{"formula": "Bi2ZnO6(11-20) slab", "sg": "P-31m, #162", "case": "10.9 Å film", "xc": "vdW-DF2", "conduction band minimum below the vacuum level [eV]": 7.44}
{"formula": "PtRhSi", "sg": "F-43m, #216", "case": "Al_{Pt} defect, 1 in 8", "xc": "r2SCAN", "cell parameter a [Å]": 5.625, "average distance from the dopant site to its 4 nearest neighbors [Å]": 2.532, "change in average atomic volume [%]": 0.256}
{"formula": "TaHf2SSe5", "case": "S_{Se}^{0} defect (site 2 of 5) in a sheet, 27-atom cell, from the pure elements", "xc": "SevenNet-0 (machine-learned potential)", "formation energy E_f [eV]": -0.35}
{"formula": "Hg4Cd2Se5S", "sg": "P1, #1", "xc": "r2SCAN", "cell volume per atom [Å3/atom]": 28.8}
{"formula": "ordered In4.5Ga0.5Sn", "sg": "P4/mmm, #123", "case": "In_{Sn}^{0} defect, 24-atom cell, from the pure elements", "xc": "LDA", "remark": "doubtful: it includes the strain energy of another functional's geometry", "formation energy E_f [eV]": -0.10}
{"formula": "Al5As3Sb2", "sg": "R3m", "case": "(11-20) surface, 6.2 Å film", "xc": "HSE06", "conduction band minimum below the vacuum level [eV]": 4.83}
{"formula": "HfPt5Al", "sg": "P4/mmm", "case": "neutral Hf-on-Al antisite, 28-atom cell, from the pure elements", "xc": "PET-OMat-S (machine-learned potential)", "formation energy E_f [eV]": 0.93}
{"formula": "LaY4", "sg": "R-3m", "case": "(10-11) surface, 9.2 Å film", "xc": "r2SCAN", "specific surface energy [J/m²]": 1.06}
{"formula": "TaCl3Br", "sg": "Immm", "case": "neutral Br vacancy, 30-atom cell, from the pure elements", "xc": "r²SCAN+D3(BJ)", "formation energy E_f [eV]": 3.97}
{"formula": "AlCuIrHf(110) slab", "sg": "F-43m, #216", "case": "6.6 Å film", "xc": "r2SCAN", "calculated bandgap [eV]": 0.00}
{"formula": "MgAgCl3", "sg": "P21/m", "xc": "r2SCAN", "electron effective mass [m0]": 0.40}
{"formula": "ordered Hf0.5Zr1.5N(010) slab", "sg": "Amm2, #38", "case": "11.4 Å film", "xc": "r2SCAN", "mean nearest-neighbour distance [Å]": 2.224, "slab thickness between the outermost nuclei [Å]": 10.45, "smallest interatomic separation [Å]": 2.174}
{"formula": "BeCs2O2(010) slab", "sg": "C2/m, #12", "case": "11.7 Å film", "xc": "HSEsol", "E_vac − E_VBM [eV]": 3.73}
{"formula": "V2WNb3C6", "sg": "Pm, #6", "case": "Zr_{Nb} defect (site 3 of 3), 1 in 6", "xc": "PET-MAD-S 1.6 (machine-learned potential)", "substitutional energy [eV]": -0.75}
{"formula": "Ca2MnSbO6", "sg": "P21/m", "case": "Fe substituting for Mn, 1 in 4", "xc": "LDA", "remark": "not the ground state; doubtful", "calculated largest energy gap near the Fermi level [eV]": 0.209}
{"formula": "NiIrScMg", "sg": "F-43m, #216", "xc": "PET-OMat-S (machine-learned potential)", "remark": "without LO-TO splitting", "highest phonon wavenumber at q = 0 (without LO–TO splitting) [cm-1]": 304}
{"formula": "ZnPdLa3(110) slab", "sg": "C2/m, #12", "case": "10.4 Å film", "xc": "SG4", "near-Fermi-level density of states (DOS, window half-width ≈ 0.2 eV) [states/eV per atom]": 0.971}
{"formula": "ordered BaPd3Ga0.5Al0.5(11-20) slab", "sg": "R-3, #148", "case": "13.3 Å film", "xc": "HSE06", "remark": "doubtful: it includes the strain energy of another functional's geometry", "specific surface energy [J/m²]": 1.00}
{"formula": "VTa3Hf2C6", "sg": "C2/m, #12", "xc": "PBEsol", "E_f [eV per atom]": -0.75}
{"formula": "angelellite (Fe4As2O11)", "sg": "P-1, #2", "observed": "ordered moment = 4.37 μB (for Fe, neutron powder diffraction)", "xc": "TM", "remark": "not the ground state", "maximum site-projected spin moment [μ_B]": 4.038}
{"formula": "calcium selenite", "sg": "P21/c, #14", "case": "H_{O} defect (site 2 of 3), 1 in 24", "xc": "SOGGA", "total spin moment per cell [μ_B]": 1, "maximum site-projected spin moment [μ_B]": 0.312}
{"formula": "Na2TlNbO4", "sg": "I-42m", "case": "neutral Ne interstitial, 32-atom cell", "xc": "r2SCAN", "median of the optical transition energies [eV]": 7.484}
{"formula": "Ba2YFe3O8", "sg": "P4/mmm", "observed": "ordered moment = 3.8 μB (for Fe, 10 K, neutron diffraction)", "xc": "HSE06", "remark": "not the ground state", "near-Fermi-level density of states (DOS, window half-width ≈ 0.4 eV) [states/eV per atom]": 0.011, "maximum site-projected spin moment [μ_B]": 4.154}
{"formula": "Mo3BaTe3", "case": "thin (0001)-oriented layer, about 11 Å thick, with Ca for the outermost Ba", "xc": "optB88-vdW", "calculated bandgap [eV]": 0.00}
{"formula": "C15 Cr2Nb", "case": "In_{Nb} defect, 1 in 8", "xc": "PET-OMAD-S (machine-learned potential)", "substitutional energy [eV]": 0.53}
{"formula": "BiLu2O2", "case": "thin (101)-oriented layer, about 7 Å thick (on the ordered crystal's own axes), with Y for the outermost Lu", "xc": "PBEsol", "mean nearest-neighbour distance [Å]": 2.341, "vertical height h between the lowest and highest atoms [Å]": 5.795, "substituent–host nearest-neighbor distance in the film [Å]": 2.094}
{"formula": "chalcopyrite CdGeAs2", "sg": "I-42d", "case": "Te substituting for As, 1 in 16", "xc": "AM05", "calculated ε(lowest unoccupied) − ε(highest occupied) [eV]": 0.000}
{"formula": "CaIrO3-type magnesium metagermanate", "case": "Nb_{Ge} defect, 1 in 6", "xc": "r2SCAN", "cell parameter a [Å]": 2.863, "unit-cell parameter b [Å]": 9.371, "c [Å]": 7.040, "average distance from the dopant site to its 6 nearest neighbors [Å]": 2.036, "change in average atomic volume [%]": 3.735}
{"formula": "PuK2Cl6(110) slab", "sg": "C2/m, #12", "case": "11.7 Å film", "xc": "PBEsol", "conduction band minimum below the vacuum level [eV]": 5.54}
{"formula": "V8N", "sg": "P42/mnm, #136", "xc": "SevenNet-l3i5 (machine-learned potential)", "E_f [eV per atom]": -0.33}
{"formula": "Ag9Zn2Ga", "sg": "P4/mmm", "case": "neutral Zn-on-Ag antisite (site 4 of 4), 24-atom cell", "xc": "HSE06", "near-Fermi-level density of states (DOS, window half-width ≈ 0.4 eV) [states/eV per atom]": 0.243}
{"formula": "TiAl3-type Pd3In", "sg": "I4/mmm", "case": "Si substituting for Pd (site 2 of 2), 1 in 24", "xc": "PBEsol", "remark": "doubtful", "substitutional energy [eV]": 0.17}